Calculated properties

DFT-r2SCAN predicts that ordered Cs0.5Li0.5TaO3 (space group Fm-3m) (remark: doubtful) has a harmonic average of the effective mass of holes over crystal directions of 1.547 mₑ.

PBE0 predicts that Zn2TiSnO6 (space group C2/m) has a theoretical minimum vertical band gap of 4.618 eV.

DFT-PBE predicts that SnTi2SrO6 (space group P4/mmm) has a theoretical minimum vertical band gap of 1.655 eV.

GFN1-xTB (tight binding) gives NiCo2RuSi8 (space group P2/m) ((001)-plane biaxial strain: -1%) a strain energy of 1.273 meV/atom and a mean in-plane stress (negative in compression) of -1.179 GPa.

DFT-r2SCAN gives C14 Cr2Ta a theoretical E_gap of 0.00 eV.

DFT-PBE predicts that ordered AlP0.5As0.5 (space group P3m1) has a lowest q = 0 optical phonon frequency ν_opt (minus sign if imaginary) of 62.62 cm⁻¹.

PBE+D3(BJ) gives InSbSeTe2 (space group R3m) (-0.75% uniaxial strain along [1-100]) a theoretical E_gap of 0.00 eV.

GW (G₀W₀@PBE) gives diamond cubic Si (space group Fd-3m) a theoretical E_gap of 1.09 eV. In experiments on Si (Fd-3m), the band gap is 1.1 eV (diamond structure, 0 K).

DFT-r2SCAN predicts that V3Ti2HfN6 (space group C2/m) (-1% axial strain in the [001] direction) has a distance from titanium to the furthest atom in its first coordination sphere of 2.143 Å and a mean transverse normal strain of 0.204 %.

DFT-PBEsol gives GeTiO3 (space group Pm-3m) a formation energy of -2.05 eV/atom.

r2SCAN+D3(BJ) gives ordered Zr0.5Ti0.5Se2 (space group P2/m) ((100)-plane biaxial strain: +1.5%) a strain energy of 4.266 meV/atom and a mean in-plane stress (negative in compression) of 2.018 GPa.

DFT-PBE predicts that GeO2 (space group I-4m2) has a volume per atom of 17.7 A^3/atom. In experiments on GeO2 (P42/mnm), the volume is 9.22 Å³/atom (diffraction).

PET-OMAD-S+D3(BJ) (machine-learned potential) gives ordered Ga0.625Al0.375Se (space group P3m1) a lowest q = 0 optical phonon frequency ν_opt (minus sign if imaginary) of 15.59 cm⁻¹.

DFT-PBE predicts that NbRuMo2 (space group Fm-3m) has a formation energy of 0.09 eV/atom.

MACE-MPA-0 (machine-learned potential) gives antiperovskite NiFe3N (-0.75% axial strain in the [110] direction) a strain energy of 0.461 meV/atom and a σ (uniaxial, tension positive) of -1.839 GPa.

DFT-PBE predicts that Ag7Li (space group Fm-3m) has an electronic density of states near the Fermi level (within about 0.2 eV) of 0.296 states/eV per atom, a polycrystalline shear modulus in the Voigt-Reuss-Hill approximation of 32.64 GPa, a Young's modulus (Voigt–Reuss–Hill average) of 86.46 GPa, a c11 of 105.9 GPa, a c12 of 70.02 GPa and a c44 of 48.74 GPa.

MACE-MPA-0 (machine-learned potential) predicts that Ni2PtPd (space group P4/mmm) has a volume per atom of 13.3 A^3/atom.

DFT-PBEsol gives Pd3Ni3GeSi2 (space group P-6) (-1% biaxial strain in the (0001) plane) a unit-cell parameter a of 6.088 Å, a unit-cell edge length c of 3.519 Å, a density of 9.175 g/cm3, a mean distance to the closest neighbouring atom of 2.361 Å, a shortest Ni–neighbor distance in the first coordination shell of 2.322 Å and a distance from nickel to the furthest atom in its first coordination sphere of 2.334 Å.

DFT (LDA) predicts that CrHfN2 (space group P-6m2) has an electronic density of states near the Fermi level (within about 0.2 eV) of 0.502 states/eV per atom, a spin polarization near E_F of 33.48 % and a highest spin moment of any atom of 1.810 Bohr magnetons.

PET-OMat-S (machine-learned potential) gives AlNdSi (space group I41md) (+3% biaxial (001) strain at constant perpendicular cell length) a strain energy of 20.22 meV/atom and a mean in-plane stress (negative in compression) of 4.588 GPa.

DFT-PBE gives InSc5N6 (space group C2/m) ((001)-plane biaxial strain: +0.8%) a unit-cell parameter a of 16.81 Å, a lattice parameter b of 3.250 Å, a unit-cell edge length c of 5.556 Å, a density of 4.920 g/cm3, a mean distance to the closest neighbouring atom of 2.246 Å and a shortest N–neighbor distance in the first coordination shell of 2.212 Å.

DFT-PBE predicts that InLiCs2Cl6 (space group Fm-3m) has a theoretical E_gap of 2.77 eV.

DFT-r2SCAN gives Mg2ZnO3 (space group P-3m1) (-1.2% uniaxial strain along [0001]) a strain energy of 1.332 meV/atom and a σ (uniaxial, tension positive) of -3.774 GPa.

PBE+U predicts that Al3Pd2Eu (space group P6/mmm) has a highest spin moment of any atom of 6.740 Bohr magnetons.

DFT-PBE predicts that Pt2AgCu5 (space group Cmmm) (+1.5% biaxial strain in the (010) plane) (remark: doubtful) has an electronic density of states near the Fermi level (within about 0.2 eV) of 0.362 states/eV per atom.

DFT-r2SCAN predicts that 15R-SiC has an average electronic part of the relative permittivity of 6.612, a polarization-averaged long-wavelength refractive index of 2.571 and a Δn (n_e − n_o) of 0.043. When SiC (R3m) is measured, the electronic permittivity is 6.52 (15R, in the basal plane, 300 K) and the refractive index is 2.69 (15R, at 589.5 nm, along c, 300 K). When SiC (15-layer polytype, R3m) is measured, the size of the birefringence is 0.0474 (doped, at 584 nm, interference fringes in a prism).

DFT-PBE predicts that Ga8CoSc2 (space group P4/mmm) has a unit-cell parameter a of 4.135 Å and a unit-cell edge length c of 10.80 Å.

DFT-PBE predicts that ordered Si0.25Ge0.75O2 (space group Immm) ((001)-plane biaxial strain: -3%) has a unit-cell parameter a of 5.538 Å, a lattice parameter b of 6.057 Å, a unit-cell edge length c of 6.324 Å, a density of 5.854 g/cm3, a mean distance to the closest neighbouring atom of 1.806 Å and a shortest O–neighbor distance in the first coordination shell of 1.781 Å.

DFT-PBEsol gives AgCo2 (space group I4/mmm) ((001)-plane biaxial strain: -2.4%) a unit-cell parameter a of 2.606 Å, a unit-cell edge length c of 10.94 Å, a density of 10.09 g/cm3, a mean distance to the closest neighbouring atom of 2.427 Å, a shortest Co–neighbor distance in the first coordination shell of 2.337 Å and a distance from cobalt to the furthest atom in its first coordination sphere of 2.337 Å.

HSE06@PBE predicts that ordered MoS1.5Te0.5 (space group P3m1) has a theoretical minimum vertical band gap of 1.493 eV.

optB88-vdW gives SrAl2SnO6 (space group R32) (remark: doubtful) a harmonic average of the effective mass of holes over crystal directions of 2.290 mₑ.

DFT (LDA) gives Mn2Te3 (space group R-3c) a total magnetic moment per atom of 0.00 μB per atom.